Al1 Zr1 (space group P6₃/mmc, #194) by r²SCAN -> ΔE_f -0.54 eV/atom; vs expt.: Al1 Zr1 (Cmcm): formation enthalpy = -85 kJ/mol
ThTi2O6 (space group P-31m) by HSE06 -> ΔE_f -3.47 eV/atom; vs expt.: ThTi2O6 (C2/m): formation enthalpy = -3097 kJ/mol, or -3.566 eV/atom (298 K, oxide melt drop solution calorimetry)
In7 Mg1 Rb2 (space group P-4m2, #115) by r2SCAN+rVV10 -> crystal density 5.51 g/cm³, decomposition energy (negative if stable) 15 meV atom⁻¹, cohesion energy 2.41 eV/atom, density of states at the Fermi level 0.37 per eV per atom
Bi20 Se3 (space group P-3m1, #164) by r2SCAN+D4 -> magnetic moment per atom 0.00 μB/atom
As2 Mg1 Zn1 (space group P2₁/c, #14) by r2SCAN+rVV10 -> shear modulus G 32 GPa, modulus of elasticity in tension 83 GPa
Co15 Mo1 O32 Sr8 (space group Pm, #6) by r2SCAN+U -> crystal density 5.05 g/cm³, decomposition energy (negative if stable) 117 meV atom⁻¹
Cd7 Mg8 P32 Pb1 Sn16 (space group P-4, #81) by HSEsol -> computed band gap E_g 0.72 eV
O25 Ta21 (space group Cmmm, #65) by r²SCAN -> incompressibility 139 GPa
Ga1 Se1 Si1 (space group P6₃mc, #186) by r2SCAN+D4 -> crystal density 4.22 g/cm³, decomposition energy (negative if stable) 3 meV atom⁻¹
Mn2Fe6GeAs7 (space group Pm) by r²SCAN -> ΔE_f -0.13 eV/atom
In1 Pt1(10-10) surface (space group P6₃/mmc, #194) by r²SCAN -> surface energy γ 0.97 J m-2
Al4 Ru4 Ta1(010) surface (space group Cmmm, #65) by the study of adsorption in HSE06+D4 (starting from r2SCAN's structures) -> HSE06-D4 E_ad of H -0.23 eV, energy of adsorption of CO from the D4-corrected HSE06 hybrid functional -0.75 eV, difference in adsorption energies (H minus CO) at the HSE06-D4 level 0.52 eV